Compound & Symmetry & System & experimental value & Functional & Remark & Result \\
\hline
BeLiP & P-6m2, #187 & - & - & PBEsol & - & formation energy 0.18 eV per atom \\
Ge2Si3C2 & R3m, #160 & - & - & MACE-MPA-0 (machine-learned potential) & - & lowest optical phonon at the zone centre (negative if imaginary) 46.22 cm⁻¹ \\
Zn4CdSe4Te & Cm, #8 & - & - & r2SCAN+D3(BJ)-ATM & doubtful: it includes the strain energy of another functional's geometry & formation energy -0.74 eV per atom \\
Co2V & Immm, #71 & - & - & PBEsol+DMFT & - & largest lasting moment of a d shell in the paramagnet 0.347 μB; largest instantaneous moment of a d shell 1.859 μB; mass enhancement of the quasiparticles 1.572 \\
AlZr4C2As & P-6m2, #187 & - & - & r²SCAN & - & density 6.007 g/cm³; mean distance to the nearest neighbour 2.473 Å; lattice constant a 3.398 Å; lattice constant c 13.57 Å; mean distance from the Al site to its 12 nearest neighbours 3.223 Å \\
orthorhombic Cu2GeSe3 & Imm2 & +1% biaxial strain in the (001) plane, other dimensions held & unstrained Cu2GeSe3 (Imm2): band gap 0.78 eV (direct) & r2SCAN+D3(BJ) & - & calculated band gap 0.00 eV \\
HfMo2C3 & P-3m1 & - & - & BEEF-vdW & - & volume 11.1 Å³ per atom \\
ThOHI & R-3m, #166 & - & - & rVV10 & - & calculated smallest direct gap 2.870 eV \\
ZnN6 & P21/c & +1% biaxial strain in the (100) plane & - & rVV10 & - & volume 14.1 Å³ per atom \\
Ta2O5 & Cmmm, #65 & under an applied pressure of 6 GPa & - & r²SCAN & without LO-TO splitting & highest zone-center phonon 900 cm⁻¹ \\
Al2CdSeTe3 & P1, #1 & +1.5% axial strain in the [010] direction & - & r²SCAN & without LO-TO splitting & highest zone-center phonon 346 cm⁻¹ \\
Ir3Li & P4/mmm & on the lattice of Ir3Zn & - & r²SCAN & - & mean Fermi velocity 4.785 10⁵ m/s; Drude plasma energy (mean over directions) 6.385 eV; Drude plasma energy (in the basal plane) 6.892 eV; Drude plasma energy (along c) 5.226 eV; resistivity times mean free path, ρλ (mean over directions) 7.182 10⁻¹⁶ Ω m²; resistivity times mean free path, ρλ (in the basal plane) 6.414 10⁻¹⁶ Ω m² \\
FeBaO3 & Pm-3m, #221 & (001) biaxial strain, ε_∥ = -2.25%, ε_⊥ = 0 & - & PBEsol+SOC & - & density of states within about 0.2 eV of the Fermi level 0.230 states/eV per atom; largest spin moment on one atom 2.732 μB; largest orbital moment on one atom, in size 0.024 μB \\
TiCuNi2 & I4/mmm, #139 & - & - & HSE06 & doubtful: it includes the strain energy of another functional's geometry & formation energy -0.31 eV per atom \\
InTi3O & Pm-3m, #221 & - & - & r2SCAN+D3(BJ) & - & volume 14.6 Å³ per atom \\
TaCsF6 & Fm-3m, #225 & - & - & HSE06 & - & Poisson's ratio (Hill average) 0.350 \\
BiGaO3 & Pmc21 & - & - & SevenNet-l3i5+D3(BJ) (machine-learned potential) & - & bulk modulus 101 GPa \\
Zn2Mg2SSe3 & P3m1, #156 & -1% axial strain in the [11-20] direction & - & r2SCAN+D3(BJ)-ATM & - & energy relative to the unstrained cell 0.467 meV/atom; uniaxial stress, positive in tension -0.645 GPa \\
CuAgBa2P2 & P-6m2, #187 & - & - & PET-OMat-S (machine-learned potential) & - & lowest optical phonon at the zone centre (negative if imaginary) 67.46 cm⁻¹ \\
LaFeGe3 & I4mm & -1.5% biaxial strain in the (001) plane & unstrained LaFeGe3 (I4mm): volume 19.01 Å³/atom (295 K, diffraction) & SevenNet-0 (machine-learned potential) & - & volume 18.9 Å³ per atom \\
ordered Ga0.5Al0.5P & Pmm2, #25 & - & - & vdW-DF-cx & doubtful: it includes the strain energy of another functional's geometry & formation energy -0.50 eV per atom \\
Rb2ZrF4Cl2 & C2/m & - & - & SevenNet-0 (machine-learned potential) & - & volume 23.6 Å³ per atom \\
AuCuSb2 & Amm2 & - & - & HISS+SOC & - & calculated band gap 0.00 eV \\
SnTi2Sr3O9 & P-3m1, #164 & -3.6% axial strain in the [11-20] direction & - & PBEsol & - & volume 12.1 Å³ per atom \\